Computed values

When Sr2YRuO6 [Fm-3m] is calculated with r²SCAN, the Curie–Weiss temperature is -348 K. In the lab, Sr2YRuO6 (P21/c) shows a Curie-Weiss temperature of -292 K.

When K2PuI4Cl2 [C2/m] is calculated with r2SCAN+rVV10 shifted to the HSE06 gap, the theoretical excess of the optical onset over the energy gap is 0.27 eV, the threshold energy for direct absorption of 10 per micrometer is 2.36 eV, the 589 nm absorption coefficient due to k-conserving transitions is 7.1 per μm and the ideal solar cell efficiency for a 0.5 μm thick absorber with direct absorption only is 23.7 %.